Calculated properties

Within PBEsol, ordered InGa0.5Al0.5O3 in P-6m2, #187 (+2% biaxial strain in the (11-20) plane) is found to have a calculated band gap E_g of 1.60 eV. cadmium metagermanate in R-3c, #167 (-1% biaxial strain in the (0001) plane) was studied in PBEsol, where its calculated lowest direct bandgap equals 1.210 eV. Measurements on unstrained FeSi (P213) find a smallest direct gap of 0.08 eV (single crystal, 4.2 K, infrared reflectivity and THz spectroscopy). naquite (iron monosilicide) (-0.8% biaxial strain in the (001) plane) was studied in GW (G0W0 from PBEsol), where its calculated lowest direct bandgap equals 0.247 eV. Within PBEsol, Ga2PAs in Cm (-3% biaxial strain in the (100) plane) is found to have an average volume per atom of 20.4 Å^3/atom. Within LDA (VWN), NbTi5 in Pmmm, #47 (-1.2% biaxial strain in the (010) plane) is found to have a DOS within ~0.2 eV of E_F of 1.711 states/eV per atom. Within PBE, ordered ScGa0.5Al0.5O3 in R3, #146 is found to have a theoretical density of 4.446 g/cm³, an average nearest-neighbour interatomic distance of 1.955 angstrom, a lattice parameter along the a axis of 5.170 angstrom, a c-axis length of 13.68 angstrom and an average nearest-neighbor distance at the 3-coordinate Ga site of 1.954 angstrom. AlCo2Ti in P4/mmm, #123 (-4.5% uniaxial strain along [001]) was studied in SevenNet-0 (machine-learned potential), where its E_strained − E_unstrained equals 5.641 meV per atom and its longitudinal stress in uniaxial tension (+) or compression (−) equals -3.280 GPa. Experiment gives unstrained SiO2 (P6222) a volume of 13.23 Å³/atom (diffraction). Within r²SCAN, SiO2 in P6422 (+1.5% uniaxial strain along [1-100]) is found to have an average volume per atom of 13.7 Å^3/atom.